HSE06@PBE run on Ga3PAs2 (space group P3m1), under biaxial strain of +0.75% in the (0001) plane (remark: doubtful: the k-mesh, or the interpolation on it, may be too coarse) finished: calculated smallest direct gap = 1.194 eV
r2SCAN run on TlO4Cl (space group F-43m), +1.5% biaxial strain in the (110) plane finished: calculated smallest direct gap = 5.035 eV
HSE06@PBE run on zircon-type YPO4 finished: calculated smallest direct gap = 8.107 eV; vs measured: optical gap = 8.55 eV (powder, 7 K, exciton peak in VUV luminescence excitation spectrum)
PBE run on rock-salt AgCl (space group Fm-3m), on the lattice of NaCl finished: calculated smallest direct gap = 2.788 eV; vs measured: unstrained AgCl (Fm-3m): smallest direct gap = 5.1 eV (roughly, at an unstated temperature, from the absorption edge)
HSE06 run on Ru2GeSi (space group P21) (remark: doubtful: the step to a band edge, which was taken from another method's bands, may not hold here) finished: calculated smallest direct gap = 0.771 eV; vs measured: RuSi0.5Ge0.5 (alloy, P213): band gap = 0.2 eV (electrical transport)
PBEsol run on SnSi2GeO8 (space group P-4m2) finished: calculated smallest direct gap = 3.326 eV
PBE0@PBE run on Mg2CdZnS4 (space group P3m1) finished: calculated smallest direct gap = 3.764 eV
HSE06@PBE run on KLaZr2O6 (space group I-42m) finished: calculated smallest direct gap = 5.645 eV